DFT results

crystal & space group & method & result & expt. \\
\hline
alpha-indium(I) chloride & P213 & rVV10 & unit cell dimension a 12.375 Å & a = 12.37 Å (cubic) \\
tetragonal TlAgTe2 & I-4m2 & MS2 & V/N 27.6 Å3/atom & volume = 29.23 Å³/atom (diffraction) \\
orthorhombic molybdenum borocarbide & Cmcm & SCAN & formation enthalpy -0.22 eV/atom & - \\
lithium tungstate-I & - & BEEF-vdW & formation enthalpy -2.35 eV/atom & formation enthalpy = -1603 kJ/mol, or -2.373 eV/atom \\
wulfenite (lead molybdate) & - & optB88-vdW & K0 73 GPa & bulk modulus = 70.8 GPa (wulfenite, single crystal, 298 K, adiabatic) \\
chalcopyrite AgFeSe2 & I-42d & LDA & spin moment of iron 2.60 μ_B & - \\
orthorhombic CsGeB3O7 & Pna21 & vdW-DF-cx & calculated band gap 4.83 eV & band gap = 5.76 eV \\
aluminum & - & OFR2 & V/N 15.9 Å3/atom & volume = 16.41 Å³/atom (diffraction) \\
rock-salt rubidium fluoride & - & rev-vdW-DF2 & longitudinal elastic wave velocity 3.55 km s⁻¹; vT 1.96 km s⁻¹; characteristic Debye temperature Θ 225 K & longitudinal speed of sound = 3.42 km/s (rock salt, polycrystal), transverse speed of sound = 1.828 km/s (rock salt, 295 K, Hill average of single-crystal constants, ultrasonic pulse), Debye temperature = 224 K (from elastic constants) \\
BeSO4 & I-4 & r²SCAN0 & V/N 11.6 Å3/atom & volume = 11.59 Å³/atom (diffraction) \\
orthorhombic cesium metavanadate & Pbcm & PBE+D3 & formation enthalpy -2.37 eV/atom & - \\
cubic strontium nitrate & Pa-3 & B3LYP & static εr 6.5 & static permittivity = 5.18 (Sr(NO3)2 structure, single crystal, 298 K) \\
VAu2 & Cmcm & r²SCAN+rVV10, corrected for spin-orbit coupling & formation enthalpy -0.18 eV/atom & - \\
cotunnite-type thorium disulfide & - & HSE06 & unit cell dimension a 7.256 Å; lattice parameter b 4.284 Å; c lattice constant 8.607 Å & a = 7.267, b = 4.273, c = 8.615 Å (diffraction, on the paper's own axes) \\
zinc-blende copper(I) fluoride & - & HSEsol & formation enthalpy -0.97 eV/atom & - \\
C14 YOs2 & P63/mmc & r²SCAN & unit cell dimension a 5.276 Å & a = 5.307, c = 8.79 Å (hexagonal Laves C14, MgZn2-type, 300 K, powder XRD) \\